We ran DFT (LDA) on Au [Fm-3m] and found that its volume is 17 Å³/atom. Experiment gives Au (Fm-3m) a volume of 16.88 Å³/atom (293 K, diffraction).
We ran PET-OMAD-S+D3(BJ) (machine-learned potential) on orthorhombic SeBr4 [No. 19] and found that its volume is 28 Å³/atom. Experimentally, SeBr4 (P31c) has a volume of 34.18 Å³/atom (diffraction).
We ran MACE-MPA-0 (machine-learned potential) on InAlSb2 [R3m] (at 2 GPa) and found that its volume is 32 Å³/atom.
We ran DFT-PBE on TbMnPt [Pmc21] and found that its volume is 20 Å³/atom.
We ran PET-OMat-S (machine-learned potential) on monoclinic ordered Hf0.5Zr0.25Ti0.25N [No. 10] (under biaxial strain of +1% in the (001) plane) and found that its volume is 11 Å³/atom.
We ran DFT-PBEsol on rhombohedral ZnPbTe2 [No. 166] and found that its volume is 27 Å³/atom.
We ran SevenNet-l3i5 (machine-learned potential) on tetragonal Ni9Fe2Mn [No. 123] (under biaxial strain of -1.5% in the (110) plane) and found that its volume is 11 Å³/atom.
When orthorhombic Cr2HfBaO7 [No. 74] is calculated with DFT-r2SCAN, the volume is 12 Å³/atom.
When rhombohedral ordered ScIn0.5Al0.5O3 [No. 146] (under 6 GPa) is calculated with WC, the volume is 11 Å³/atom.
When cubic ordered V3Ge0.5Si0.5 [No. 200] (+1% strain applied along the [001] axis) is calculated with PET-OMat-S (machine-learned potential), the volume is 13 Å³/atom.
We ran DFT-PBEsol on PtGe [F-43m] (at 4 GPa) and found that its volume is 21 Å³/atom. Experiment gives PtGe (Pnma) at ambient pressure a volume of 16.14 Å³/atom (diffraction).
When rhombohedral ordered In0.75Al0.25P [No. 160] is calculated with GFN1-xTB (tight binding), the volume is 25 Å³/atom.
We ran DFT-PBEsol on hexagonal MoBaS3 [No. 194] (under biaxial strain of -1.6% in the (11-20) plane) and found that its volume is 22 Å³/atom.
We ran PBE+D3(BJ) on hexagonal ReWS2Se2 [No. 187] and found that its volume is 19 Å³/atom.
We ran MACE-MPA-0 (machine-learned potential) on cubic PtIr3 [No. 221] and found that its volume is 15 Å³/atom.
When tetragonal ZrTi2SrO6 [No. 123] is calculated with DFT-PBEsol, the volume is 11 Å³/atom.
When BaSr2Ti3O9 [P-3m1] (+1% biaxial strain in the (0001) plane) is calculated with MACE-MPA-0 (machine-learned potential), the volume is 13 Å³/atom.
We ran DFT-PBEsol on orthorhombic NbZrHfN3 [No. 44] and found that its volume is 11 Å³/atom.
When TaSi2 [I4/mmm] is calculated with DFT-PBEsol, the volume is 14 Å³/atom. In the lab, TaSi2 (P6422) shows a volume of 14.47 Å³/atom (diffraction).
When trigonal InY2N3 [No. 164] (+1% strain applied along the [0001] axis) is calculated with DFT-PBE, the volume is 14 Å³/atom.
We ran DFT-r2SCAN on orthorhombic W2VTiN2 [No. 20] (under biaxial strain of -1% in the (001) plane) and found that its volume is 11 Å³/atom.
When Ca3Co2Pt2P4 [P-3m1] is calculated with DFT-PBE, the volume is 19 Å³/atom.
We ran PET-OMat-S (machine-learned potential) on tetragonal Ge2FeTaO6 [No. 123] and found that its volume is 12 Å³/atom.
We ran BLYP on Cu2BiSb [P-6m2] (-3% biaxial strain in the (0001) plane) and found that its volume is 22 Å³/atom.